DFT results

PET-MAD-S 1.6 (machine-learned potential) predicts that W₂CoB₂ (No. 71) (at 4 GPa) has a V/N of 10.0 Å3/atom. Measurements on W2CoB2 (Immm) at ambient pressure find a volume of 10.26 Å³/atom (diffraction).
PBE predicts that HfZr₂WC₄ (No. 8) (+0.5% axial strain in the [001] direction) has a calculated Eg of 0.00 eV.